Gd5Sb3 (P63/mcm): calculated and measured properties

Formation energy: experiment: -880 kJ/mol, or -1.14 eV/atom (formation enthalpy, powder, 300 K, calorimetry) | calculated: r2SCAN+rVV10 -1.117 eV/atom
Lattice constant c: experiment: 6.343 Å (D8_8) | calculated: DFT-PBEsol 6.263 Å
Lattice constant a: experiment: 8.975 Å (D8_8) | calculated: DFT-PBEsol 8.989 Å